DFT results

Mn-Rh-In compound MnRh2In4 (space group P4/mmm, No. 123) by DFT (r2SCAN) → mean density of states in a window of roughly ±0.4 eV centred on EF 0.432 states/eV per atom, modulus of rigidity (Hill average) 44.34 GPa, Hill-averaged Young's modulus 117.9 GPa, C11 199.6 GPa, C12 46.68 GPa, C13 101.4 GPa
Al8Co2Ni2RuW3 (space group Fmmm, No. 69) by DFT (r2SCAN) → mean density of states in a window of roughly ±0.4 eV centred on EF 0.607 states/eV per atom
C7Si2Ti2W3 (space group R3m, No. 160), +2% strain along the [0001] axis, no transverse cell relaxation by DFT (PBEsol) → mean density of states in a window of roughly ±0.4 eV centred on EF 0.413 states/eV per atom, E_strained − E_unstrained 5.456 meV atom⁻¹, longitudinal stress in uniaxial tension (+) or compression (−) 7.061 GPa
ordered V3Sn0.5Si0.25Ge0.25 (space group Fm-3, No. 202), cell parameters taken from V12Mo2SiGe by vdW-DF2 → mean density of states in a window of roughly ±0.4 eV centred on EF 1.286 states/eV per atom
ordered Nb0.75Ta0.25O2 (space group Pmmm, No. 47) by rSCAN → mean density of states in a window of roughly ±0.4 eV centred on EF 0.418 states/eV per atom
Ca-Rh-In compound CaRhIn (space group Pnma, No. 62) by hybrid DFT (HSE06) → mean density of states in a window of roughly ±0.4 eV centred on EF 0.425 states/eV per atom
ordered VPtSe2.5Te1.5 (space group P3m1, No. 156), FM spin arrangement by DFT-LDA → mean density of states in a window of roughly ±0.4 eV centred on EF 0.573 states/eV per atom, degree of spin polarisation around EF 57.74 %, largest atomic spin magnetic moment 1.342 μB
ordered FeCu2Al2.5In1.5 (space group C2, No. 5) by v2-sregTM → mean density of states in a window of roughly ±0.4 eV centred on EF 0.443 states/eV per atom, degree of spin polarisation around EF -34.79 %, largest atomic spin magnetic moment 1.305 μB
Co-Ni-Ag-Al compound CoNiAgAl3 (space group I4/mmm, No. 139), 100% unlike-species pairs, I4/mmm ordering by PBEsol+SOC → mean density of states in a window of roughly ±0.4 eV centred on EF 0.508 states/eV per atom
zirconium cobalt germanide (ZrCoGe) (space group Pnma, No. 62), under uniaxial strain of -2% in the [010] direction by DFT (r2SCAN) → mean density of states in a window of roughly ±0.4 eV centred on EF 0.659 states/eV per atom, E_strained − E_unstrained 3.636 meV atom⁻¹, longitudinal stress in uniaxial tension (+) or compression (−) -3.885 GPa
Sr-Pd-Cu compound Sr3Pd7Cu2 (space group R-3m, No. 166), at a pressure of 2.5 GPa by hybrid DFT (HSE06) → mean density of states in a window of roughly ±0.4 eV centred on EF 0.212 states/eV per atom
Cu4PbS4Se2Si (space group Cm, No. 8) by DFT (r2SCAN) → mean density of states in a window of roughly ±0.4 eV centred on EF 0.320 states/eV per atom
ordered PtSe1.8Te0.2 (space group Cm, No. 8), under uniaxial strain of -1.2% in the [001] direction by r²SCAN+D3(BJ) → mean density of states in a window of roughly ±0.4 eV centred on EF 0.251 states/eV per atom, E_strained − E_unstrained 0.662 meV atom⁻¹, longitudinal stress in uniaxial tension (+) or compression (−) -0.788 GPa
Co-Pt compound CoPt3 (space group C2/m, No. 12), ↑↑↓↓ by AM05 → mean density of states in a window of roughly ±0.4 eV centred on EF 1.500 states/eV per atom, largest atomic spin magnetic moment 1.760 μB, energy referenced to the solution from a parallel initial spin alignment 210.7 meV per Co atom; vs observed: CoPt3 (Pm-3m): ordered moment = 1.64 μB (for Co, polarized neutron diffraction)
La8P4SSe2 (space group C2/m, No. 12), under uniaxial strain of -0.8% in the [010] direction by DFT (PBEsol) → mean density of states in a window of roughly ±0.4 eV centred on EF 0.586 states/eV per atom, E_strained − E_unstrained 0.908 meV atom⁻¹, longitudinal stress in uniaxial tension (+) or compression (−) -1.319 GPa
tungsten cobalt germanide (WCoGe) (space group Pnma, No. 62) by AM05 → mean density of states in a window of roughly ±0.4 eV centred on EF 0.701 states/eV per atom
Ca2Cu6P5 (space group I4/mmm) by optB88-vdW → mean density of states in a window of roughly ±0.4 eV centred on EF 0.205 states/eV per atom
MnAl6 (space group Cmcm), +3.6% shear strain between [001] and [100] by DFT (PBEsol) → mean density of states in a window of roughly ±0.4 eV centred on EF 0.349 states/eV per atom, E_strained − E_unstrained 3.472 meV atom⁻¹, stress in shear 2.056 GPa
4Hb-TaSe2 (space group P63/mmc), +2.4% biaxial strain in the (10-10) plane, other dimensions held by rev-vdW-DF2 → mean density of states in a window of roughly ±0.4 eV centred on EF 0.571 states/eV per atom, E_strained − E_unstrained 7.285 meV atom⁻¹, average in-plane stress (tensile positive) 2.205 GPa
ordered Ti5Ta0.5Nb0.5 (space group C2/m, No. 12), (001) plane strained biaxially by +1.2% by DFT (PBEsol) → mean density of states in a window of roughly ±0.4 eV centred on EF 1.553 states/eV per atom, E_strained − E_unstrained 0.883 meV atom⁻¹, average in-plane stress (tensile positive) 0.553 GPa
molybdenum nickel gallium sulfide (Mo4NiGaS8) (space group F-43m, No. 216), cell parameters taken from Cr4NiGaS8 by hybrid DFT (HSE06) → mean density of states in a window of roughly ±0.4 eV centred on EF 0.393 states/eV per atom
Rh-Sn compound RhSn4 (space group P3121, No. 152), at a pressure of 2 GPa by hybrid DFT (HSE06) → mean density of states in a window of roughly ±0.4 eV centred on EF 0.244 states/eV per atom
iron germanide (Fe13Ge3) (space group Pm-3m, No. 221), under uniaxial strain of -1.5% in the [110] direction by HSEsol → mean density of states in a window of roughly ±0.4 eV centred on EF 0.344 states/eV per atom, degree of spin polarisation around EF -31.98 %, largest atomic spin magnetic moment 3.061 μB
hafnium chromium nitride (Hf5CrN6) (space group C2/m, No. 12) by optB86b-vdW (remark: not the ground state) → mean density of states in a window of roughly ±0.4 eV centred on EF 0.516 states/eV per atom, largest atomic spin magnetic moment 0.000 μB